{"formula": "CuGaSe2 with 40% CuGaS2, doped with 10^20.7 cm⁻³ Zn, grown at 950 °C with anion share 1 and copper share 1", "xc": "VASP (PBEsol)", "remark": "in holes, at the solubility limit", "log10 of the doping limit per cm³": 21.06}
{"formula": "AcTe", "sg": "Pm-3m", "case": "(111) surface plane", "xc": "PBE", "surface energy [J/m²]": 0.67}
{"formula": "aluminum-doped germanium with a dopant concentration of 10^19.95 cm⁻³, grown at 850 °C under a hydrogen partial pressure of 10^−1.5 bar and subsequently annealed at 650 °C", "xc": "VASP (PBEsol with hybrid band edges)", "log10 of the holes per cm³": 19.95, "acceptor level [eV]": 0.00694, "log10 of the compensating charge per cm³": 13.11, "log10 of the solubility per cm³": 20.41, "supersaturation [eV]": -0.277}
{"formula": "ZrTiN2", "sg": "R-3m", "case": "interstitial H", "xc": "r2SCAN", "binding energy of one added H atom [eV]": -1.66, "volume that one added H atom takes up [Å³]": 2.9, "change of the cell's net moment with one H atom added [μB]": 0.00}
{"formula": "AlLi3SiO5", "sg": "Pna2_1", "xc": "r2SCAN", "net moment [μB per atom]": 0.00}
{"formula": "Ga-doped Si (10^19.47 cm⁻³) grown at 1000 °C", "xc": "Our DFT code (r2SCAN)", "remark": "an upper limit", "log10 of the compensating charge per cm³": 12}
{"formula": "SnSr2", "sg": "Pnma", "xc": "r2SCAN", "volume [Å³ per atom]": 38.3, "measured": "volume = 37.94 Å³/atom (diffraction)"}
{"formula": "CsSbO3", "sg": "R-3", "xc": "HSE06", "theoretical least direct gap [eV]": 4.28}
{"formula": "wakefieldite-(Nd) (VNdO4)", "xc": "PBEsol", "remark": "4f moments left out", "net moment [μB per atom]": 0.00}
{"formula": "GdBaSb", "sg": "I4/mmm", "xc": "PBE", "density [g/cm³]": 6.28, "energy above competing phases [meV/atom]": 14, "cohesive energy [eV/atom]": 3.63, "states at Fermi level [per eV per atom]": 1.31}
{"formula": "Ruddlesden-Popper PbBa2O4", "sg": "I4/mmm", "xc": "r2SCAN+rVV10", "theoretical band gap [eV]": 1.78, "measured": "band gap = 1.45 eV (powder, diffuse reflectance)"}
{"formula": "ordered Cs0.5Na0.5Pd2P2", "sg": "Pmc2_1", "xc": "r2SCAN", "density [g/cm³]": 5.20, "energy above competing phases [meV/atom]": 59, "cohesive energy [eV/atom]": 3.70, "states at Fermi level [per eV per atom]": 0.21}
{"formula": "GaN: GaN with 2 Mg added, and 2 Ga and 1 N removed, in charge state −1, structure 351e4f", "xc": "Our DFT code (PBEsol)", "energy from the start [eV]": -0.59}
{"formula": "Hg2GeO4", "sg": "Ccce", "xc": "r2SCAN+rVV10", "density [g/cm³]": 9.47, "cohesive energy [eV/atom]": 3.42}
{"formula": "MgCaCl4", "sg": "P2/m", "xc": "r2SCAN+rVV10", "density [g/cm³]": 2.30, "energy above competing phases [meV/atom]": 38, "cohesive energy [eV/atom]": 4.03}
{"formula": "AgBaSb", "sg": "P6_3/mmc", "xc": "r2SCAN+rVV10", "density [g/cm³]": 6.52, "energy above competing phases [meV/atom]": -107, "cohesive energy [eV/atom]": 3.66}
{"formula": "SnO, doped with 10^18.8 cm⁻³ Na, grown at 300 °C with anion share 1", "xc": "Our DFT code (r2SCAN)", "log10 of the holes per cm³": 19.38, "acceptor level [eV]": 0.0606, "supersaturation [eV]": -0.0472}
{"formula": "Zn3CuTe4", "sg": "Pmn2_1", "xc": "PBE", "net moment [μB per atom]": 0.00}
{"formula": "AuTh2", "sg": "I4/mcm", "case": "(101) surface plane", "xc": "r2SCAN", "surface energy [J/m²]": 1.21}
{"formula": "fluorite-type SrF2", "xc": "r2SCAN+U", "volume [Å³ per atom]": 16.2, "measured": "volume = 16.26 Å³/atom (diffraction)"}
{"formula": "Ge-containing Si(001) in equilibrium with a reservoir of Cl at Δμ = −0.07 eV", "xc": "r2SCAN", "surface energy [J/m²]": 0.448, "clearing potential [eV]": -0.996, "distance to a phase boundary [eV]": 0.93}
{"formula": "ScBiBa2O6", "sg": "Fm-3m", "xc": "r2SCAN+rVV10", "energy of formation [eV per atom]": -2.76}
{"formula": "US2O9", "sg": "P-1", "xc": "r2SCAN+rVV10", "energy of formation [eV per atom]": -2.00}
{"formula": "Ni2TbLaSi4", "sg": "Amm2", "xc": "r2SCAN", "energy of formation [eV per atom]": -0.80}
{"formula": "Ca2ZnSi2O7", "sg": "P-421m", "case": "(001) surface", "xc": "r2SCAN", "surface energy [J/m²]": 1.11}
{"formula": "PdBa2H", "sg": "R-3m", "xc": "PBEsol", "energy of formation [eV per atom]": -0.40}
{"formula": "Th3Sb", "sg": "Pm-3m", "xc": "PBE", "net moment [μB per atom]": 0.00}
{"formula": "PtIrSi", "sg": "Pnma", "case": "(201) surface plane", "xc": "r2SCAN", "surface energy [J/m²]": 2.10}
{"formula": "TlRbF2", "sg": "P4/nmm", "xc": "HSE06", "theoretical band gap [eV]": 4.60}
{"formula": "Rh7B3", "sg": "P6_3mc", "xc": "r2SCAN", "density [g/cm³]": 10.78, "energy above competing phases [meV/atom]": 19, "cohesive energy [eV/atom]": 5.93, "states at Fermi level [per eV per atom]": 0.96, "measured": "density = 10.823 g/cm³ (X-ray)"}
{"formula": "EuLaAsSe", "sg": "P4/mmm", "xc": "r2SCAN+rVV10", "volume [Å³ per atom]": 28.7}
{"formula": "HfNAt", "sg": "Pmmn", "xc": "HSE06", "theoretical band gap [eV]": 1.95}